DFT results

Q: What does vdW-DF3-opt1 give for Li2O [Pnma] (-1.2% biaxial strain in the (001) plane)?
A: The volume is 7.5 Å³ per atom.
Experiment gives unstrained Li2O (Fm-3m) a volume of 8.19 Å³/atom (diffraction).

Q: What does MACE-MPA-0 (machine-learned potential) give for Gd$_2$Si$_2$O$_7$ (gadolinium disilicate) [C2/m, No. 12] (+0.75% biaxial strain parallel to (100))?
A: The volume is 13.9 Å³ per atom.
In experiments on unstrained Gd2Si2O7 (P-1), the volume is 12.29 Å³/atom (diffraction).

Task: estimate the DFT (PBEsol) result for BaSn$_2$Te$_3$ [P$\bar{3}$m1, No. 164].
Answer: volume 34.7 Å³ per atom

Q: What does OFR2 give for CaWO$_4$ (calcium wolframate) [I4$_1$/a, No. 88]?
A: The volume is 12.8 Å³ per atom.
As measured, CaWO4 (I41/a) has a volume of 13.02 Å³/atom (298 K, diffraction).

Q: What does hybrid DFT (HSE06) give for ScAuS2 [P3m1]?
A: The volume is 20.7 Å³ per atom.

Q: What does PET-OMat-S (machine-learned potential) give for Bi$_2$Se$_3$ (dibismuth triselenide) [P2$_1$/m, No. 11]?
A: The volume is 33.0 Å³ per atom.
Experiment gives Bi2Se3 (R-3m) a volume of 28.38 Å³/atom (diffraction).

Task: estimate the DFT (PBEsol) result for Mg$_2$Zn$_2$S$_2$SeTe [Pm, No. 6].
Answer: volume 23.9 Å³ per atom

Task: estimate the BEEF-vdW result for Hf3ZrCl8 [R3m].
Answer: volume 22.3 Å³ per atom